Li substituting for Ag in hcp Ag in P63/mmc (1 in 36) was studied in rev-vdW-DF2, where its density of states within about 0.4 eV of the Fermi level equals 0.281 states/eV per atom. Within rVV10, a two-dimensional (2D) nanosheet of Al$_{2}$MgSe$_{4}$ in R$\bar{3}$m, No. 166 (1 layer) is found to have a calculated smallest direct gap of 1.093 eV. Within EAM (force field), NiPd2Fe in P4/mmm (remark: doubtful: the cell and its end members may not have kept one structure) is found to have an energy of mixing from Ni3Fe and Pd3Fe in the Pm-3m structure of 29.26 meV/atom. ZnHgGe2P2As2 in P1 was studied in HSE06, where its volume equals 23 Å³/atom. Within SOGGA, the Nb$_{2}$LiNaSe$_{4}$ (10$\bar{1}$0) surface in P$\bar{3}$m1, No. 164 (6.1 Å film) (remark: doubtful: it includes the strain energy of another functional's geometry) is found to have a surface energy of 1.2 J/m2. Within HISS, the (10-10) surface of Sc4RhAu2Ag in R-3m (6.8 Å film) (remark: doubtful: it includes the strain energy of another functional's geometry) is found to have a surface energy of 1.4 J/m2. Bi$_{3}$In$_{2}$Ca$_{2}$ in C2/m, No. 12 was studied in HSE03, where its density of states within about 0.2 eV of the Fermi level equals 0.210 states/eV per atom. Ni replacing vanadium in scheelite-type yttrium vanadate in I4$_{1}$/a, No. 88 (25% Ni) was studied in DSH (remark: doubtful: the cells may be in different spin or electronic states, so their differences needn't come from the stated change), where its calculated widest gap near the Fermi level equals 2.455 eV, its calculated gap between filled and empty levels equals 1.104 eV, its net spin moment of the cell equals 5 μB and its largest spin moment on one atom equals 2.332 μB. Experimentally, undoped YVO4 (I41/amd) has a band gap of 3.78 eV (optical absorption). Within HSE06, the Ag$_{2}$Ca$_{3}$Ge$_{4}$ (010) surface in C2/m, No. 12 (8.7 Å film) is found to have a density of states within about 0.2 eV of the Fermi level of 0.383 states/eV per atom. Within EAM (force field), Co8Au in I4/mmm is found to have a bulk modulus of 174 GPa. Bi replacing Pb (site 1 of 5) in Sn$_{2}$Pb$_{5}$S$_{5}$Se$_{2}$ in Cm, No. 8 (1 in 15) was studied in MS2 (remark: doubtful: it includes the strain energy of another functional's geometry), where its substitution energy equals 1.0 eV. The (10$\bar{1}$1) facet of dititanium nitride (Ti$_{2}$N) in P$\bar{3}$1m, No. 162 (6.5 Å film) was studied in r2SCAN, where its work function equals 2.9 eV. Within HSE06, a neutral Se monovacancy (site 3 of 4) in a sheet of WNb$_{3}$Se$_{8}$ (36-atom cell) is found to have a work function of 5.4 eV. Within mBEEF, the neutral Zn self-interstitial in ZnMg$_{2}$Ba$_{3}$ in P4/mmm, No. 123 (24-atom cell) is found to have a density of states within about 0.4 eV of the Fermi level of 0.853 states/eV per atom. NiRh$_{4}$ in Immm, No. 71 was studied in PBEsol, where its bulk modulus equals 283 GPa. Within LDA, Ni$_{2}$Pt$_{2}$W in C2/m, No. 12 is found to have a density of states within about 0.4 eV of the Fermi level of 0.899 states/eV per atom. A neutral C antisite on the Cu site in Cu$_{2}$PtC$_{6}$N$_{8}$H$_{6}$ in P$\bar{3}$m1, No. 164 (69-atom cell, from the pure elements) was studied in r2SCAN (remark: doubtful: it includes the strain energy of another functional's geometry), where its defect formation energy equals 8.5 eV. Within r2SCAN, a (0001) slab of Ga$_{2}$Mg (about 10 Å thick, with In for the outermost Ga) (remark: doubtful) is found to have a density of states within about 0.2 eV of the Fermi level of 0.368 states/eV per atom. Within r2SCAN, the (001) surface of Au8Cu in I4/mmm (5.9 Å film) is found to have a surface energy of 1.2 J/m2. A neutral Ca vacancy in Ba2CaAu in P4/mmm (32-atom cell) was studied in r2SCAN, where its mean outward shift of the defect site's first shell of neighbours equals 0.015 Å and its largest shift of a host atom equals 0.023 Å. A neutral S monovacancy (site 3 of 3) in CrLa$_{3}$BeS$_{7}$ in P6$_{3}$, No. 173 (24-atom cell, from the pure elements) was studied in PBEsol (remark: not the ground state), where its defect formation energy equals 2.8 eV. Nb replacing U in CoUBa$_{2}$O$_{6}$ in Fm$\bar{3}$m, No. 225 (1 in 4) was studied in PBEsol, where its lattice constant a equals 8.212 Å, its mean distance from the doped site to its 6 nearest neighbours equals 2.003 Å and its change in volume per atom equals -2.055 %. Neutral interstitial Li in anti-CdCl2-type cesium monoxide (36-atom cell) was studied in PBEsol (remark: doubtful), where its calculated widest gap near the Fermi level equals 0.883 eV. In experiments on undoped Cs2O (R-3m), the band gap is 2.0 eV (approximate). Within PBEsol, a (110) slab of SnCa$_{3}$Se$_{4}$ (about 12 Å thick ({100} on the underlying cubic axes), with Zn for the outermost Ca) is found to have an electron affinity of 5.1 eV.